Computed values

| crystal | space group | system | measured | theory | result |
|---|---|---|---|---|---|
| α-molybdenum diboride | #191 | - | volume = 8.36 Å³/atom (diffraction) | r²SCAN | volume 8.7 Å³/atom |
| rock-salt TiC | Fm-3m | +1.6% biaxial strain in the (001) plane | - | optB88-vdW | resistivity times mean free path, ρλ (along c) 25.09 10⁻¹⁶ Ω m² |